Simulation summary

Mo₂TaSi₆ [C222]
functional: DFT-r2SCAN
volume: 13.7 Å³/atom

CaOBr [C2/m]
functional: mBEEF
remark: doubtful
hole mass (harmonic mean over directions): 3.232 m_e

Ga₂Au₂Ba [I4/mmm]
functional: vdW-DF2
energy of formation: -0.64 eV/atom

Ti6In2O [P-3m1]
functional: DFT-r2SCAN
volume: 16.1 Å³/atom

Ca₃Na₃P₂Sb [P6̄2m]
functional: DD-RSH-CAM
calculated smallest direct gap: 1.448 eV

VAg₃Se₄ [P4̄3m]
functional: optB88-vdW
energy of formation: -0.26 eV/atom

ZrHf₂S₄Te₂ [P3m1], at 1 gigapascals
functional: r²SCAN+D3(BJ)
density of states within about 0.2 eV of the Fermi level: 0.204 states/eV per atom

Pt₂KSe₃ [R3̄m]
functional: DFT (LDA)
energy of formation: -0.62 eV/atom

K2Ag2ThS4 [C2/m]
functional: SevenNet-l3i5 (machine-learned potential)
lowest optical phonon at the zone centre (negative if imaginary): 48.51 cm⁻¹

ZnCuZrSc [P4mm]
functional: DFT-PBEsol
energy of formation: -0.25 eV/atom

GeBi₂Te₄ [R3̄m], -0.5% [0001] uniaxial strain
functional: GFN1-xTB (tight binding)
volume: 28.1 Å³/atom
observed: unstrained GeBi2Te4 (R-3m): volume 29.61 Å³/atom (diffraction)

ZnMgNa₂B₂N₄ [C222]
functional: TM
volume: 14.5 Å³/atom

MoW₄Nb [P3m1]
functional: r²SCAN+rVV10
remark: doubtful
density of states within about 0.2 eV of the Fermi level: 0.345 states/eV per atom

La2Ru2GeSi [P4mm]
functional: MS-PBEl
volume: 21.8 Å³/atom

PbSe [P2₁/m], at 1.5 gigapascals
functional: HISS+SOC
volume: 31.2 Å³/atom
observed: PbSe (Fm-3m) at ambient pressure: volume 28.45 Å³/atom (120 K, diffraction)

Se₂S [C2]
functional: RPA@r²SCAN
energy of formation: 0.00 eV/atom

MoVTa₁₀ [C2/m]
functional: DFT-r2SCAN
volume: 17.5 Å³/atom

ZrNa₂Cl₆ [R3̄]
functional: PET-OMAD-S+D3(BJ) (machine-learned potential)
shear modulus (Hill average): 10.19 GPa
Young's modulus (Hill average): 25.52 GPa
elastic constant C11: 37.25 GPa
elastic constant C12: 12.21 GPa
elastic constant C13: 8.06 GPa
elastic constant C33: 26.70 GPa

LaCuSi [P63/mmc], -3% uniaxial strain along [11-20]
functional: DFT-PBEsol
remark: without LO-TO splitting
top optical phonon: 311 cm-1

SnIrSe₄ [C2/m], -1.6% (100) biaxial strain
functional: vdW-DF3-opt2
calculated band gap: 0.00 eV

Pd2AuAl3 [P4/mmm]
functional: WC
calculated band gap: 0.00 eV

CdZn₅Ni₄Pd₂ [I4/mmm]
functional: DFT-r2SCAN
energy of formation: -0.28 eV/atom

CaCdSi [P4/nmm]
functional: vdW-DF3-opt1
calculated band gap: 0.00 eV

Ag₇Co [Fmmm]
functional: DFT-HSE06
net moment: 0.00 μB/atom